Calculated properties

V3S4Se2 [P-3m1], +1.5% uniaxial strain along [11-20], other dimensions held; PBE+D2 (remark: doubtful); net magnetic moment 0.1 μB/atom
tetragonal ordered Cd0.8Hg0.2S [I-4]; PBEsol; formation energy -0.6 eV/atom
rhombohedral Sn2PbSi [R3m]; PBEsol; formation energy 0.2 eV/atom
hexagonal SbNbBi2F2 [P-6m2]; LDA; formation energy -0.8 eV/atom
La2Co2AlAs [P4mm], +0.5% biaxial strain in the (001) plane; PBEsol; net magnetic moment 0.2 μB/atom
monoclinic HfWO5 [Pm], ε_biax = -1.5% in the (100) plane; PBE; volume 14 Å³/atom
monoclinic GaB4P5 [Cm], ε_biax = -1.2% in the (001) plane; PET-OMat-S (machine-learned potential); energy relative to the unstrained cell 3.403 meV/atom; mean in-plane stress, positive in tension -3.522 GPa
monoclinic ordered ZrSe0.5Te1.5 [Pm]; SCAN; density of states within about 0.4 eV of the Fermi level 0.193 states/eV per atom
monoclinic ordered Ge0.75Si0.25O2 [P2/m], uniaxial ε_[001] = +1.6%, ε⊥ = 0; PBE; energy relative to the unstrained cell 1.785 meV/atom; uniaxial stress, positive in tension 4.373 GPa
KCu2NbSe4 [Ama2], -1.6% biaxial strain in the (001) plane; PBE (remark: doubtful); mean electron effective mass 1.47 m_e
molybdenum ditelluride, free-standing 2D crystal; revPBE; mean in-plane Young's modulus of the sheet 75.74 N/m
B2 CoFe; PBEsol; volume 11 Å³/atom; vs lab value: volume = 11.66 Å³/atom (diffraction)
Sn3Ge5 [P3m1]; r2SCAN; volume 27 Å³/atom
tetragonal MoCSi [I4mm]; PET-MAD-S 1.6 (machine-learned potential) (remark: doubtful: the cell is unstable against strain in DFT); shear modulus (Hill average) 107.4 GPa; Young's modulus (Hill average) 276.5 GPa; elastic constant C11 478.2 GPa; elastic constant C12 186.9 GPa; elastic constant C13 101.6 GPa; elastic constant C33 293.4 GPa
Mg4SnSiO8 [P3m1], +0.5% uniaxial strain along [0001]; LDA; hole mass (harmonic mean over directions) 3.436 m_e; energy relative to the unstrained cell 0.239 meV/atom; uniaxial stress, positive in tension 1.382 GPa
monoclinic Na6SiWO8 [P2], ε_biax = -0.5% in the (100) plane; LDA (remark: doubtful); hole mass (harmonic mean over directions) 2.796 m_e